First-principles data

DFT-r2SCAN predicts that NbAu4 in I4/m has a D_calc of 16.81 g/cm3, a mean NN distance of 2.845 Å, a lattice parameter a of 6.409 Å, a cell length c of 4.236 Å and a mean Nb-site bond distance (CN = 12) of 2.897 Å.
DFT-HSE06 predicts that Lu2NbVO8 (lutetium niobium vanadium oxide) in I-4, No. 82 has a D_calc of 7.309 g/cm3, a mean NN distance of 1.871 Å, a lattice parameter a of 5.076 Å, a cell length c of 10.96 Å, a mean V–neighbor distance (4 nearest neighbors) of 1.719 Å and a mean Nb–neighbor distance (4 nearest neighbors) of 1.856 Å.
r2SCAN+D3(BJ) gives ordered Al0.75In0.25OCl in Fmm2, No. 42 a D_calc of 3.482 g/cm3, a mean NN distance of 2.042 Å, a lattice parameter a of 6.538 Å, a b lattice parameter of 7.380 Å, a cell length c of 15.88 Å and a mean In–neighbor distance (6 nearest neighbors) of 2.257 Å.
r2SCAN+D3(BJ) gives Ta2CTe2 in R-3m, No. 166 a D_calc of 10.48 g/cm3, a mean NN distance of 2.478 Å, a lattice parameter a of 3.416 Å, a cell length c of 29.58 Å and a mean Te-site bond distance (CN = 3) of 2.811 Å.
r2SCAN+D3(BJ) gives SrCdAsI in R-3m, No. 166 a D_calc of 5.172 g/cm3, a mean NN distance of 2.977 Å, a lattice parameter a of 4.509 Å, a cell length c of 43.97 Å and a mean Cd-site bond distance (CN = 4) of 2.757 Å.
DFT-PBEsol predicts that B2 ScCu in Pm-3m, No. 221 has a D_calc of 5.435 g/cm3, a mean NN distance of 2.782 Å, a lattice parameter a of 3.212 Å and a mean Cu-site bond distance (CN = 8) of 2.782 Å. When it is measured, a = 3.256 Å (diffraction).
DFT-HSE06 gives CdHgZn4S4Se2 in Cm a D_calc of 5.244 g/cm3, a mean NN distance of 2.403 Å, a lattice parameter a of 6.931 Å, a b lattice parameter of 12.08 Å, a cell length c of 6.931 Å and a lattice angle β of the conventional cell of 110.0 °.
DFT-r2SCAN predicts that the Sr-Al compound SrAl4 in I4/mmm, No. 139 has a D_calc of 2.965 g/cm3, a mean NN distance of 2.669 Å, a lattice parameter a of 6.744 Å, a cell length c of 4.816 Å and a mean Al-site bond distance (CN = 10) of 3.049 Å. As measured, it has a density of 2.948 g/cm³ (X-ray density) and a = 4.489, c = 11.276 Å (single crystal, 293 K, single-crystal X-ray diffraction).
DFT-PBEsol predicts that the Li-Er-Bi compound Li3ErBi2 in P-3m1, No. 164 has a D_calc of 7.567 g/cm3, a mean NN distance of 2.866 Å, a lattice parameter a of 4.645 Å, a cell length c of 7.118 Å and a mean Er-site bond distance (CN = 14) of 3.434 Å.
DFT-HSE06 predicts that Fr4CuBr3 in Cmmm has a D_calc of 4.635 g/cm3, a mean NN distance of 3.753 Å, a lattice parameter a of 10.69 Å, a b lattice parameter of 15.07 Å, a cell length c of 5.320 Å and a mean Cu-site bond distance (CN = 6) of 3.798 Å.
DFT-PBEsol gives Mn6SiGe2 in P-62m, No. 189 a D_calc of 7.195 g/cm3, a mean NN distance of 2.398 Å, a lattice parameter a of 6.361 Å, a cell length c of 3.313 Å and an average Mn-site bond length (first coordination sphere) of 2.672 Å.
DFT-r2SCAN gives the Ca-Al-La compound CaAl2La in Fm-3m, No. 225 a D_calc of 3.631 g/cm3, a mean NN distance of 3.258 Å, a lattice parameter a of 7.525 Å and a mean Al-site bond distance (CN = 8) of 3.258 Å.
DFT-r2SCAN gives B2PSb in R3m, No. 160 a D_calc of 4.888 g/cm3, a mean NN distance of 2.034 Å, a lattice parameter a of 3.468 Å, a cell length c of 17.06 Å and a mean B-site bond distance (CN = 4) of 2.129 Å.
DFT-PBEsol predicts that Ba3Te (barium telluride) in C2/m, No. 12 has a D_calc of 4.111 g/cm3, a mean NN distance of 3.690 Å and a mean Te–neighbor distance (6 nearest neighbors) of 3.391 Å.
DFT-r2SCAN gives Rh3Al5 in P-6m2 a D_calc of 6.340 g/cm3, a mean NN distance of 2.562 Å, a lattice parameter a of 2.904 Å, a cell length c of 15.91 Å and a mean Rh-site bond distance (CN = 12) of 2.718 Å.
DFT-r2SCAN gives ordered Al0.5Ga1.5SbBi in Fmm2, No. 42 a D_calc of 6.107 g/cm3, a mean NN distance of 2.691 Å, a lattice parameter a of 8.829 Å, a b lattice parameter of 8.833 Å, a cell length c of 12.52 Å and a mean Ga–neighbor distance (4 nearest neighbors) of 2.704 Å.